According to HSE06 hybrid DFT, GaAlPAs (space group R3m) (-3% uniaxial strain along [0001]) (remark: without LO-TO splitting) has a maximum zone-center phonon frequency (no LO-TO splitting) of 454 1/cm. At the PET-OMAD-S (machine-learned potential) level, ferroelectric orthorhombic HfO2 (-3% biaxial strain in the (001) plane) shows a volume per atom of 10.5 Å³ per atom. Experiment gives unstrained HfO2 (P21/c) a volume of 11.53 Å³/atom (diffraction). According to r2SCAN meta-GGA, Zr2ZnAl (space group Pmmm) has a unit-cell parameter a of 3.035 Å, a cell parameter along the b axis of 4.016 Å, a lattice parameter c of 6.165 Å, a mass density of 6.074 g/cm3 and a mean nearest-neighbor separation of 2.947 Å. At the HSE06 hybrid DFT level, MgZrIrRh (space group F-43m) shows a polycrystalline Poisson's ratio ν (Hill average) of 0.299, an isotropic aggregate V_P of 5.265 km s⁻¹, a S-wave velocity of the polycrystalline material of 2.820 km s⁻¹ and an elastic-constant Debye temperature T_D of 371.8 K.